Formula  Space group  Case  Theory  Remark  Result  experiment
tetragonal Mn3Al  I4/mmm  under biaxial strain of -2% in the (001) plane  optB86b-vdW  -  cell volume per atom 12.0 Å3/atom  -
trigonal Ga2BN2Sb  P3m1  -  LAK  -  electronic DOS in a window of about ±0.2 eV centered on the Fermi energy 0.127 states/eV per atom  -
GaSe  -  sheet, +2% biaxial strain in its plane  r2SCAN meta-GGA  -  ionisation energy 5.96 eV  -
CsCl-type CoFe  -  +1% uniaxial deformation along [111]  DFT (PBEsol)  -  magnetic moment per atom 2.24 Bohr magnetons per atom  unstrained CoFe (CsCl type (B2), Pm-3m): saturation moment per atom 2.35 μB (atomically ordered)
monoclinic ZnSiO3 (zinc metasilicate)  C2/m  +2% uniaxial deformation along [010]  DFT-LDA  -  m_e* 0.34 m_e  -
SnSSe  P3m1  -1.2% biaxial strain in the (0001) plane  PBE0@PBE  -  calculated energy band gap 1.67 eV  SnSSe (alloy, P-3m1): band gap 1.59 eV (nanostructure, diffuse reflectance)
trigonal InGa3TeSe3  P3m1  under biaxial strain of +1.5% in the (0001) plane  PET-OMAD-S+D3(BJ) (machine-learned potential)  -  strain energy 3.392 meV atom⁻¹; mean in-plane stress (negative in compression) 1.406 GPa  -
cubic BaSrMgTeO6  F-43m  -  HSE06@PBE  -  calculated energy band gap 4.03 eV  -
rhombohedral GaAl3O6  R32  -  DFT (PBE)  -  ΔE_f -2.70 eV/atom  -
VSSe  -  two-dimensional structure, isotropic in-plane strain of -0.5%  DFT (PBEsol)  -  vacuum work function 5.19 eV  -
MnAuNiIn  F-43m  +3.38% shear strain between [110] and [001]  DFT (PBEsol)  -  magnetic moment per atom 1.00 Bohr magnetons per atom  -
orthorhombic PbTiO4  Cmmm  in the PbGeO4 lattice  HSE06 hybrid DFT  -  calculated energy band gap 2.66 eV  -
gamma-titanium monoaluminide  P4/mmm  -  DFT (PBE)  -  ΔE_f -0.41 eV/atom  formation enthalpy -72.7 kJ/mol
Ta2Si3C2Ge3  R3m  -  DFT-LDA  doubtful: it includes the strain energy of another functional's geometry  ΔE_f 0.34 eV/atom  -
LiF  Fm-3m  +0.5% biaxial strain in the (001) plane  RPBE+D3  -  cell volume per atom 8.5 Å3/atom  unstrained LiF (Fm-3m): volume 8.17 Å³/atom (diffraction)
hexagonal HgTe (mercury(II) telluride)  P6422  -  DFT-LDA  -  cell volume per atom 30.3 Å3/atom  HgTe (F-43m): volume 33.85 Å³/atom (diffraction)
rhombohedral Y4GaSb  R-3m  -  DFT (PBEsol)  -  electronic DOS in a window of about ±0.2 eV centered on the Fermi energy 0.950 states/eV per atom  -
ZrTaPtZn  P4mm  -  DFT (PBEsol)  -  cell volume per atom 17.0 Å3/atom  -
Pt  Fm-3m  -  RPBE  -  electronic DOS in a window of about ±0.2 eV centered on the Fermi energy 1.931 states/eV per atom; mean magnitude of the group velocity on the Fermi surface 3.935 10⁵ m/s; arithmetic mean of the Voigt and Reuss shear moduli 50.71 GPa; modulus of elasticity (Hill average) 141.8 GPa; C11 286.4 GPa; C12 204.3 GPa  shear modulus 62 GPa, Young's modulus 166 GPa (fcc), C11 346.7 GPa (cubic, single crystal), C12 250.7 GPa (single crystal, 300 K)
trigonal In2PAs  P3m1  -  DFT (PBEsol)  -  density ρ 5.209 g/cm^3; ⟨d_NN⟩ 2.571 Å; cell length a 4.220 Å; c-axis lattice parameter 6.936 Å; average distance from the In site to its 4 nearest neighbors 2.590 Å  -
tetragonal AuInAs2  P4/mmm  -  DFT (PBEsol)  -  lowest zone-center optical phonon frequency (negative if imaginary) -78.56 1/cm  -
monoclinic AlB2N2P  Cm  under biaxial strain of +1% in the (001) plane  PBE+D3(BJ)  -  strain energy 1.459 meV atom⁻¹; mean in-plane stress (negative in compression) 2.137 GPa  -
Ba2FeTe3  P-6  -  PET-OMat-S (machine-learned potential)  without LO-TO splitting  highest optical phonon frequency at Γ 219 1/cm  -
Ni2PAs  C2/m  +2.4% biaxial strain in the (100) plane, other dimensions held  DFT (PBEsol)  -  ⟨d_NN⟩ 2.312 Å; shortest Ni–X distance (X in the first shell) 2.253 Å; longest Ni–X distance (X = first-shell neighbor) 2.711 Å  -